Computed values

We ran HSE06 on Gd2TeO6 (space group P212121) and found that its volume is 13.7 Å³ per atom. When it is measured, the volume is 13.61 Å³/atom (diffraction). When LiTaO2 (space group R3m) is calculated with r2SCAN, the volume is 9.6 Å³ per atom. We ran r2SCAN on Fe5Al8 (space group I-43m) and found that its volume is 13.2 Å³ per atom. When PbPr2Si2Se8 (space group Cc) is calculated with r2SCAN, the volume is 27.8 Å³ per atom. When Co3Ga2Sb2 (space group Immm) is calculated with r2SCAN, the volume is 15.3 Å³ per atom. When layered lithium cobalt dioxide (space group R-3m) (spin-unpolarized) is calculated with r2SCAN, the volume is 7.9 Å³ per atom. As measured, LiCoO2 (R-3m) has a volume of 8.06 Å³/atom (diffraction). We ran r2SCAN on Ba2MgTeO6 (space group Fm-3m) and found that its volume is 13.5 Å³ per atom. We ran r2SCAN on chalcopyrite magnesium germanium diphosphide and found that its volume is 22.1 Å³ per atom.